Computed values

Task: estimate the PBEsol result for Zn₄RhY (F4̄3m, no. 216).
Answer: V/N 15.1 A^3/atom

Q: What does r2SCAN give for CrAl12 (Im-3)?
A: The V/N is 15.9 A^3/atom.

Q: What does r2SCAN give for Pt₇Co (Fm3̄m, no. 225) ((001) plane strained biaxially by +2%)?
A: The V/N is 15.2 A^3/atom.

Task: estimate the PBEsol result for Ni₂CoFe (I4/mmm, no. 139) ((001) plane strained biaxially by -1.2%).
Answer: V/N 10.4 A^3/atom

Q: What does PBEsol give for Sn₃Mg₃Se₂Te₄ (C2/m, no. 12) (uniaxial strain ε = +2% along [001])?
A: The V/N is 27.3 A^3/atom.

Q: What does PBEsol give for Al₄Cu₃Co (P4/mmm, no. 123)?
A: The V/N is 12.4 A^3/atom.

Q: What does PBEsol give for Al₄B₂N₂As₃P (P1, no. 1)?
A: The V/N is 14.8 A^3/atom.

Task: estimate the PET-OMAD-S (machine-learned potential) result for Al₆Nb (C2/m, no. 12).
Answer: V/N 16.4 A^3/atom

Q: What does WC give for Pt (platinum) (R3̄m, no. 166) ((0001) plane strained biaxially by +2%)?
A: The V/N is 15.4 A^3/atom.
Experimentally, unstrained Pt (Fm-3m) has a volume of 15.08 Å³/atom (diffraction).

Q: What does HSE06 give for AlZn₂Au₈ (C2/m, no. 12)?
A: The V/N is 16.7 A^3/atom.

Q: What does PBEsol give for MnGaLi₂Se₄ (P2/m, no. 10) (spin polarization neglected)?
A: The V/N is 17.9 A^3/atom.

Task: estimate the vdW-DF-cx result for Al₅Cu₂Ni₂Co (P4mm, no. 99).
Answer: V/N 12.2 A^3/atom

Task: estimate the rev-vdW-DF2 result for AsCl₃ (arsenic trichloride) (R3̄, no. 148).
Answer: V/N 28.6 A^3/atom

Q: What does vdW-DF2 give for Ag₆AsPS₆ (R3, no. 146) (P = 0.5 GPa)?
A: The V/N is 24.4 A^3/atom.

Task: estimate the r2SCAN+D3(BJ) result for W2Re2S5Te3 (P3m1) (-1% biaxial strain in the (0001) plane).
Answer: V/N 19.7 A^3/atom

Q: What does MACE-MPA-0 (machine-learned potential) give for Sc2Pt8P (P4/mmm) (at 3 GPa)?
A: The V/N is 15.7 A^3/atom.

Q: What does rev-vdW-DF2 give for In2TeSe (P-6m2) (P-6m2 order with 0% unlike pairs)?
A: The V/N is 32.9 A^3/atom.

Task: estimate the r2SCAN result for Pd₃Fe₅Cr₂ (P2/m, no. 10) (remark: doubtful).
Answer: V/N 13.5 A^3/atom

Q: What does HSE06 give for W₅Ti₄ (I4/mmm, no. 139) (uniaxial strain ε = +2.4% along [100])?
A: The V/N is 16.2 A^3/atom.

Q: What does PET-OMat-S (machine-learned potential) give for AuTa₂ (C2/m, no. 12)?
A: The V/N is 18.0 A^3/atom.

Q: What does PBEsol give for CrTi₂ (I4/mmm, no. 139) ((001) plane strained biaxially by +1.5%)?
A: The V/N is 14.8 A^3/atom.

Task: estimate the r2SCAN result for ordered RuAs₁.₅P₀.₅ (Pm, no. 6).
Answer: V/N 16.3 A^3/atom

Q: What does r2SCAN give for BaCs₂O₂ (P1̄, no. 2)?
A: The V/N is 29.9 A^3/atom.

Q: What does r2SCAN give for SnCs₂Cl₂At₂ (I4/mmm, no. 139)?
A: The V/N is 44.2 A^3/atom.

Q: What does r2SCAN give for Li8ZrSnO8 (Amm2)?
A: The V/N is 10.5 A^3/atom.

Task: estimate the PET-MAD-S 1.6+D3(BJ) (machine-learned potential) result for Ti3PtS8 (R-3m).
Answer: V/N 19.4 A^3/atom

Task: estimate the OFR2 result for TiLiNaF₆ (P312, no. 149).
Answer: V/N 11.3 A^3/atom

Task: estimate the SCAN result for GaRhFeZr (F4̄3m, no. 216).
Answer: V/N 14.5 A^3/atom

Q: What does PBEsol give for TaAu5 (P4/mmm) (-1.5% uniaxial strain along [100])?
A: The V/N is 17.2 A^3/atom.

Q: What does PET-MAD-S 1.6 (machine-learned potential) give for Cr2B (Fddd) (+1.5% uniaxial strain along [100])?
A: The V/N is 9.3 A^3/atom.
Experimentally, unstrained Cr2B (I4/mcm) has a volume of 9.67 Å³/atom (diffraction).

Task: estimate the PBEsol result for Hg₂Pb₃SSe₄ (R3m, no. 160).
Answer: V/N 25.5 A^3/atom

Task: estimate the vdW-DF3-opt1 result for Bi₄CuAu₄ (I4̄2m, no. 121).
Answer: V/N 23.8 A^3/atom